CmNi2 in Fd-3m
functional: GGA-PBEsol
remark: not the ground state
DOS within ~0.2 eV of EF: 0.433 states/eV per atom
spin polarisation near the Fermi level: -13.75 %
Hill-averaged shear modulus GH: 52.56 GPa
E_Hill: 140.1 GPa
elastic modulus C11: 193.0 GPa
elastic modulus C12: 112.5 GPa

TaVSi2Sb2 in P4mm
functional: r²SCAN
DOS within ~0.2 eV of EF: 0.203 states/eV per atom

Co4HfZrSi4 in Cmmm
functional: r²SCAN
DOS within ~0.2 eV of EF: 0.442 states/eV per atom

Ta2AgPt5 in P4/mmm
functional: r²SCAN
DOS within ~0.2 eV of EF: 0.346 states/eV per atom

L11 PtCu, pressure: 6 GPa
functional: LDA
DOS within ~0.2 eV of EF: 0.396 states/eV per atom
average Fermi velocity: 7.814 10⁵ m/s

PdNiIn in P4/nmm, lattice fixed to that of PdNiGe
functional: LDA
DOS within ~0.2 eV of EF: 0.519 states/eV per atom

HfSi3CGe3 in R3m
functional: GGA-PBEsol
DOS within ~0.2 eV of EF: 0.146 states/eV per atom
Hill-averaged shear modulus GH: 39.66 GPa
E_Hill: 104.7 GPa
elastic modulus C11: 171.1 GPa
elastic modulus C12: 66.97 GPa
elastic modulus C13: 59.99 GPa

CdLu3N in Pm-3m
functional: r²SCAN
DOS within ~0.2 eV of EF: 0.307 states/eV per atom
Hill-averaged shear modulus GH: 78.63 GPa
E_Hill: 186.8 GPa
elastic modulus C11: 200.0 GPa
elastic modulus C12: 49.85 GPa
elastic modulus C44: 81.10 GPa

InSnBi in F-43m
functional: MS-B86bl
DOS within ~0.2 eV of EF: 0.382 states/eV per atom
average Fermi velocity: 6.993 10⁵ m/s

Fe5Ga in Cmmm
functional: r²SCAN+rVV10
DOS within ~0.2 eV of EF: 0.530 states/eV per atom
spin polarisation near the Fermi level: -33.38 %
highest spin moment of any atom: 2.818 μ_B

CoNiAl2 in P4/mmm, lattice fixed to that of CoNiZn2
functional: LDA
DOS within ~0.2 eV of EF: 0.732 states/eV per atom
average Fermi velocity: 3.442 10⁵ m/s
highest spin moment of any atom: 0.000 μ_B
spin polarisation near the Fermi level: -4.62 %

cubic CaFeO3 in Pm-3m, lattice fixed to that of SrFeO3
functional: HSE
DOS within ~0.2 eV of EF: 0.077 states/eV per atom
spin polarisation near the Fermi level: 100 %
highest spin moment of any atom: 3.652 μ_B
measured: CaFeO3 (Pnma): ordered moment = 3.5 μB (for Fe, the larger of two Fe moments, in a spiral model, at 15 K, by neutron diffraction, on a powder)

AgGeSb in P6_3mc
functional: r²SCAN
remark: doubtful
DOS within ~0.2 eV of EF: 0.401 states/eV per atom

TiN, (111) in-plane biaxial strain of -1%
functional: r²SCAN
DOS within ~0.2 eV of EF: 0.400 states/eV per atom
average Fermi velocity: 7.337 10⁵ m/s
strain energy Es: 3.487 meV/atom
avg. in-plane stress (+ = tension): -6.137 GPa

BaIrNiAu in R3m
functional: r²SCAN+rVV10
DOS within ~0.2 eV of EF: 0.536 states/eV per atom
average Fermi velocity: 3.673 10⁵ m/s

PtAlGe in F-43m, on the lattice of PtAlSn
functional: GGA-PBEsol
DOS within ~0.2 eV of EF: 0.370 states/eV per atom
average Fermi velocity: 8.425 10⁵ m/s

hexagonal TaB2, (10-10) in-plane biaxial strain of +2.4%
functional: r²SCAN
DOS within ~0.2 eV of EF: 0.350 states/eV per atom
average Fermi velocity: 8.553 10⁵ m/s
strain energy Es: 20.78 meV/atom
avg. in-plane stress (+ = tension): 14.55 GPa

MoNi in P4/nmm
functional: GGA-PBEsol
DOS within ~0.2 eV of EF: 1.197 states/eV per atom
average Fermi velocity: 2.151 10⁵ m/s

CuNiGe4 in R-3m
functional: AM05
DOS within ~0.2 eV of EF: 0.353 states/eV per atom

ZrSnTe in P4/nmm
functional: rSCAN
remark: doubtful
DOS within ~0.2 eV of EF: 0.189 states/eV per atom

Zr5Mo in C2/m, (001) in-plane biaxial strain of -1.2%
functional: r²SCAN+D3(BJ)-ATM
DOS within ~0.2 eV of EF: 1.199 states/eV per atom
strain energy Es: 3.419 meV/atom
avg. in-plane stress (+ = tension): -2.126 GPa

2H-TaS2 in P6_3/mmc, (0001) biaxial strain, ε∥ = +3%, ε⊥ = 0
functional: LDA
DOS within ~0.2 eV of EF: 0.863 states/eV per atom
strain energy Es: 26.55 meV/atom
avg. in-plane stress (+ = tension): 7.710 GPa

NiIr3 in Pm-3m
functional: HSE
remark: doubtful
DOS within ~0.2 eV of EF: 0.561 states/eV per atom

NbPt in Pmma
functional: optB86b-vdW
DOS within ~0.2 eV of EF: 0.859 states/eV per atom
average Fermi velocity: 4.072 10⁵ m/s

W2PtRu in Amm2
functional: HSE
DOS within ~0.2 eV of EF: 0.636 states/eV per atom

MgLaCu2 in Fm-3m, (111) biaxial strain, ε∥ = +3.6%, ε⊥ = 0
functional: r²SCAN-L
DOS within ~0.2 eV of EF: 0.798 states/eV per atom
average Fermi velocity: 3.932 10⁵ m/s
avg. in-plane stress (+ = tension): 3.384 GPa

Ta2VC in P63/mmc
functional: rev-vdW-DF2
DOS within ~0.2 eV of EF: 1.063 states/eV per atom

Mg2RuSn in P6_3/mmc, lattice fixed to that of Mg2RuGa
functional: vdW-DF-cx
DOS within ~0.2 eV of EF: 0.560 states/eV per atom

NbRuCo2 in P4/mmm, +3% shear strain between [001] and [110]
functional: LDA
DOS within ~0.2 eV of EF: 1.023 states/eV per atom
average Fermi velocity: 3.375 10⁵ m/s
strain energy Es: 6.511 meV/atom
tangential stress: 5.704 GPa

HfIrCuIn in F-43m
functional: r²SCAN
DOS within ~0.2 eV of EF: 0.557 states/eV per atom
average Fermi velocity: 4.739 10⁵ m/s
direction-averaged Drude plasma frequency: 4.591 eV
directionally averaged resistivity–mean free path product: 11.94 10⁻¹⁶ Ω m²

MgTi4InN2 in P-6m2
functional: HSE
DOS within ~0.2 eV of EF: 0.397 states/eV per atom

CrMnAl in I4mm
functional: LAK
DOS within ~0.2 eV of EF: 0.559 states/eV per atom
average Fermi velocity: 3.118 10⁵ m/s